SrHfBr₆ (C2/m, #12)
functional: r2SCAN+rVV10
cell volume per atom: 34 A^3/atom

MnPt₃ (P6₃/mmc, #194)
functional: r²SCAN
magnetization M: 1.2 μB per atom
expt.: MnPt3 (Pm-3m): net moment 1.01 μB/atom (give or take 0.08, on a bulk sample)

SrCa₃Pt₈ (R3m, #160)
functional: r²SCAN
avg. Bader vol. (Sr): 16.4 Å^3
avg. Bader vol. (Ca): 12.9 Å^3
avg. Bader vol. (Pt): 21.6 Å^3

Sc2RuAl4Ge2 (I4/mmm)
functional: r²SCAN
nearest-neighbour Ru–Al distance: 2.46 Å
nearest-neighbour Sc–Ge distance: 2.76 Å

Bi2Sn3S8 (C2/m)
functional: r2SCAN+rVV10
average net Bader charge per Bi atom: 1.38 e
average net Bader charge per Sn atom: 1.52 e
average net Bader charge per S atom: -0.92 e

HfZr₄C₅ (I4/mmm, #139)
functional: r²SCAN
partial DOS of Hf 5d states at EF per eV and Hf atom: 0.069
partial DOS of Zr 4d states at EF per eV and Zr atom: 0.079
partial DOS of C 2p states at EF per eV and C atom: 0.16

Cu₂MnHfS₄ (I-42m, #121)
functional: r²SCAN
Néel temperature TN: 1.8 K
magnetic ordering temperature in the mean-field approximation: 15 K
Weiss temperature θW: -46 K

CaHBr (P4/nmm)
functional: r2SCAN+rVV10
H quadrupolar coupling constant CQ (absolute value): 0.0005 MHz
highest pure quadrupole resonance frequency of hydrogen: 0.0003 MHz
zz component of the Br electric-field-gradient tensor in its principal axis system: -3.89 ×10²¹ V/m²
EFG asymmetry parameter η at the Br site: 0.00
Br quadrupolar coupling constant CQ (absolute value): 29.0 MHz
highest pure quadrupole resonance frequency of bromine: 14.5 MHz

La₂N (R-3m, #166)
functional: r2SCAN+rVV10
volume dependence of the magnetic moment, ∂ln m/∂ln V: -0.13
bulk modulus of elasticity: 48.2 GPa

Pd₇SbTe₂ (I4/mmm, #139)
functional: r²SCAN
DOS(EF): 0.50 per eV per atom

KNa₂BiCl₆ (R3, #146)
functional: r2SCAN+rVV10
average net Bader charge per K atom: 0.87 e
average net Bader charge per Na atom: 0.88 e
average net Bader charge per Bi atom: 1.77 e
average net Bader charge per Cl atom: -0.73 e

Rb2TiSe3 (P-1)
functional: r2SCAN+rVV10
formation energy relative to the convex hull: 16 meV/atom
E_coh per atom: 3.90 eV/atom
mass density: 3.69 g cm⁻³

La₂CuSn (P2₁/m, #11)
functional: r²SCAN
average net Bader charge per La atom: 1.24 e
average net Bader charge per Cu atom: -0.99 e
average net Bader charge per Sn atom: -1.48 e

ruthenium (P6₃/mmc, #194)
functional: r²SCAN
ε1 at 633 nm: -23
Im(ε) at 633 nm: 48

Y₂ScIr₂ (C2/m, #12)
functional: r²SCAN
ωp: 2.12 eV
vF,rms: 2.79 ×10⁵ m/s
ρ0 × λ: 33.8 ×10⁻¹⁶ Ω m²
minimum plasma frequency: 1.67 eV
ωp,max: 2.44 eV
resistivity–mean free path product along the best axis: 28.3 ×10⁻¹⁶ Ω m²

C₂H₈Cl₂CuN₄ (C2/c, #15)
functional: HSE06
calculated Eg: 3.1 eV

Rb₃Hg₂ZnF₉ (P-3m1, #164)
functional: r2SCAN with spin–orbit coupling
hole-band spin splitting: 0.00 meV
α (VB spin splitting): 0.00 eV Å
spin-splitting energy ΔE (CB): 0.00 meV
linear spin-splitting coefficient of the conduction band: 0.00 eV Å

La₆Ir₃Pd (P2₁/m, #11)
functional: r²SCAN
DOS(EF): 0.63 per eV per atom

UFe₃B₂ (P6/mmm, #191)
functional: r²SCAN
single-crystal elastic constant C11: 329 GPa
single-crystal elastic constant C12: 180 GPa
single-crystal elastic constant C13: 117 GPa
single-crystal elastic constant C33: 283 GPa
single-crystal elastic constant C44: 113 GPa

SrSnS₃ (R-3, #148)
functional: r2SCAN+rVV10
me*: 0.63 m₀

Cs₂RbMgF₆ (Fm-3m, #225)
functional: r²SCAN
calculated Eg^dir: 0.13 eV

Fe₃OF₅ (C2/m, #12)
functional: r2SCAN+U
formation energy per atom: -2.4 eV/atom

V₂OF₅ (P1, #1)
functional: r2SCAN+U
bulk elastic modulus: 29 GPa

Ce₄AuN₄Br₃ (Amm2, #38)
functional: r²SCAN
electron DOS mass mde: 34 m₀
Nc at 300 K: 5.1e+21 cm^-3
energy separation to the next conduction band: 0.00 eV
mh*: 1.7 m₀
hole density-of-states effective mass: 3.1 m₀
valence-band effective DOS at 300 K: 1.3e+20 cm^-3

Sr2Al2Ge3 (C2/m)
functional: r²SCAN
ωp: 2.13 eV
vF,rms: 3.60 ×10⁵ m/s
ρ0 × λ: 41.7 ×10⁻¹⁶ Ω m²
minimum plasma frequency: 1.41 eV
ωp,max: 2.72 eV
resistivity–mean free path product along the best axis: 25.8 ×10⁻¹⁶ Ω m²

Cs₂VO₄H (Cmc2₁, #36)
functional: r²SCAN
nearest-neighbour O–H distance: 1.20 Å
nearest-neighbour V–O distance: 1.68 Å
nearest-neighbour Cs–O distance: 2.98 Å

MgSnSb (P2₁/m, #11)
functional: r2SCAN+rVV10
avg. Bader vol. (Mg): 7.9 Å^3
avg. Bader vol. (Sn): 28.9 Å^3
avg. Bader vol. (Sb): 44.7 Å^3

ScNi₄P₂ (P4₂/mnm, #136)
functional: r²SCAN
cell volume per atom: 12 A^3/atom

SrYIr₄ (F-43m, #216)
functional: r²SCAN
partial DOS of Sr 4d states at EF per eV and Sr atom: 0.14
partial DOS of Y 4d states at EF per eV and Y atom: 0.22
partial DOS of Ir 5d states at EF per eV and Ir atom: 1.29

LaPt₂SnSb (P4/nmm, #129)
functional: r²SCAN
resistivity × MFP, worst axis: 22.7 ×10⁻¹⁶ Ω m²

Rb₄MgF₆ (R-3c, #167)
functional: r2SCAN shifted to the HSE06 gap
RI (long-wavelength limit): 1.43
ε∞: 2.04
optical constant n at 589 nm: 1.43
long-wavelength birefringence: 0.003
589 nm birefringence: 0.003
constringence: 100

Cu₆In (R-3, #148)
functional: r²SCAN
single-crystal elastic constant C11: 219 GPa
single-crystal elastic constant C12: 106 GPa
single-crystal elastic constant C13: 82.4 GPa
single-crystal elastic constant C33: 233 GPa
single-crystal elastic constant C44: 28.4 GPa
single-crystal elastic constant C14: 17.6 GPa